CoNi$_{3}$B$_{2}$ (110) [#42] (3.6 Å slab) was studied in DFT (PBEsol), where its magnetization M equals 0.24 μB/atom.
KNi2O4Rb3 [Amm2] was studied in mBJ, where its magnetization M equals 0.40 μB/atom.
CoCu [P-6m2] was studied in DFT (PBE), where its magnetization M equals 0.82 μB/atom.
Within PBE+U, wolframite-type nickel tungsten oxide (001) (4.9 Å slab) is found to have a magnetization M of 0.33 μB/atom.
CoCu$_{2}$ [#139] was studied in WC, where its magnetization M equals 0.52 μB/atom.
The (11-20) surface of PdNi [P-6m2] (6.6 Å film) was studied in DFT (r2SCAN), where its magnetization M equals 0.59 μB/atom.
CrHf$_{2}$CN$_{2}$ (11-20) [#156] (9.5 Å slab) was studied in DFT (PBEsol), where its magnetization M equals 0.21 μB/atom.
NiFe [R-3m] was studied in DFT (PBEsol), where its magnetization M equals 1.57 μB/atom. In the lab, Fe0.5Ni0.5 (alloy, Fm-3m) shows a saturation moment per atom of 1.69 μB (experimental value quoted from Swartzendruber et al.).
A thin film exposing the (100) face of CoPd (~8 Å thick ({110} of the parent cubic lattice), outermost Pd replaced by Ir) was studied in DFT-LDA, where its magnetization M equals 1.18 μB/atom.
L10 iron palladium (110) (7.7 Å slab) was studied in DFT (PBE), where its magnetization M equals 1.71 μB/atom.
Within DFT (PBEsol), a thin film exposing the (110) face of CoFe (thickness: approx. 12 Å) is found to have a magnetization M of 2.25 μB/atom.
VSn$_{2}$PtS$_{8}$ [#3] was studied in PBE+D3(BJ), where its magnetization M equals 0.09 μB/atom.
zirconium cobalt trihydride [#63] was studied in r2SCAN+rVV10, where its magnetization M equals 0.28 μB/atom.
spinel CdCr2S4 [Fd-3m] was studied in DFT-LDA, where its magnetization M equals 0.86 μB/atom. Measurements on CdCr2S4 (Fd-3m) find a saturation moment per atom of 0.86 μB (spinel).
Within r2SCAN+rVV10, LaMnSi$_{2}$ [#63] is found to have a magnetization M of 0.50 μB/atom. In the lab, it shows a net moment of 0.45 μB/atom (extrapolated to infinite field, at 4.2 K, by magnetic measurements, on a polycrystal).
Within DFT (PBE), BaSrZrRuO6 [F-43m] is found to have a magnetization M of 0.20 μB/atom.